compound  symmetry  case  method  remark  result  experimental value
BeTe  P42/mnm  at 1 GPa  LDA  -  volume 22.1 Å³/atom  -
ordered Sr0.75Ca0.25S  Cmmm  -  PBEsol on HSE06 bands + SOC  -  electron mobility at 300 K (mean over directions) 52.58 cm²/(V s)  -
In3Al4P4As3  R3m  -  PBEsol  -  hole mass (harmonic mean over directions) 0.205 m_e  -
W-Cu-Al compound W4CuAl5  P4/mmm  -  HSE06  -  theoretical band gap 0.00 eV  -
N2SeS2O2  C2/c  at p = 0.5 GPa  GLLB-SC  -  theoretical smallest direct gap 2.248 eV  -
Co-Cu compound CoCu8  I4/mmm  -  PET-OMat-S (machine-learned potential)  -  shear modulus (Hill average) 52.86 GPa; Young's modulus (Hill average) 141.6 GPa; elastic constant C11 235.1 GPa; elastic constant C12 76.18 GPa; elastic constant C13 129.2 GPa; elastic constant C33 183.1 GPa  -
In2CuAu  Amm2  -  HSE06  doubtful  mean Fermi velocity 10.53 10⁵ m/s  -
Pb6S2Se3Te  P2/m  -  r2SCAN  doubtful  hole mass (harmonic mean over directions) 0.138 m_e  -
FrRbAg2Te2  P-3m1  at 1.5 GPa  HISS  -  volume 34.8 Å³/atom  -
BaCdOSe  P6_3mc  -  HSE06  doubtful: it includes the strain energy of another functional's geometry  formation energy -1.79 eV/atom  -
wurtzite MgSe  P63mc  +0.75% biaxial strain in the (11-20) plane  r²SCAN+rVV10  -  volume 26.2 Å³/atom  -
LaAlB2O6  R-3  -  PBEsol  -  static dielectric constant 15.9  -
Al2CTe  I-42d  -  HSE06  -  theoretical smallest direct gap 1.407 eV  -
body-centered tetragonal In  -  -  LDA  -  density of states within about 0.2 eV of the Fermi level 0.398 states/eV per atom; mean Fermi velocity 16.38 10⁵ m/s; Drude plasma energy (mean over directions) 10.78 eV; Drude plasma energy (in the basal plane) 10.74 eV; Drude plasma energy (along c) 10.88 eV; resistivity times mean free path, ρλ (mean over directions) 7.033 10⁻¹⁶ Ω m²  plasma energy 10.9 eV (unrestricted Drude plus two-Lorentz fit)
SrPt2GeAl  I-4m2  -  HSE06  -  theoretical band gap 0.00 eV  -
fluorite-type CoSi2  -  -  PBEsol  -  resistivity at 300 K 9.1 μΩ cm  resistivity 15 μΩ cm (fluorite, 298 K, approximate)
aluminum telluride AlTe  Fm-3m  uniaxial strain ε = -1.5% along [001]  PET-OMAD-S (machine-learned potential)  -  energy relative to the unstrained cell 1.586 meV/atom; uniaxial stress, positive in tension -1.507 GPa  -
1T-SnSe2  P-3m1  under uniaxial strain of +4.5% in the [11-20] direction, other dimensions fixed  r²SCAN+D3(BJ)  without LO-TO splitting  highest zone-center phonon 241 cm-1  -
Ta-Co compound TaCo  Pm-3m  constrained to the VCo lattice  WC+SOC  -  density of states within about 0.2 eV of the Fermi level 1.315 states/eV per atom; mean Fermi velocity 4.060 10⁵ m/s; largest spin moment on one atom 0.000 μB  -
NaLiGeF6  P312  -  r2SCAN  -  volume 11.8 Å³/atom  -
La-Cu-Zn compound LaCu2Zn2  I4/mmm  -  PBEsol  -  elastic constant C33 106.3 GPa; elastic constant C44 45.67 GPa; Poisson's ratio (Hill average) 0.401; longitudinal speed of sound in a polycrystal 4.079 km/s; transverse speed of sound in a polycrystal 1.662 km/s; elastic Debye temperature 216.4 K  -
Ag-Cu compound AgCu5  Cmmm  -  PET-OMat-S (machine-learned potential)  -  shear modulus (Hill average) 39.13 GPa; Young's modulus (Hill average) 106.8 GPa; Poisson's ratio (Hill average) 0.365; longitudinal speed of sound in a polycrystal 4.473 km/s; transverse speed of sound in a polycrystal 2.063 km/s; elastic Debye temperature 295.8 K  -
KNa2PO3S  Cm  -1.5% (001) biaxial strain, out-of-plane dimension fixed  PBEsol  -  theoretical band gap 4.06 eV  -
magnesium carbide Mg2C3  Pnnm  +2.25% shear deformation between [001] and [010]  r2SCAN  without LO-TO splitting  highest zone-center phonon 1754 cm-1  -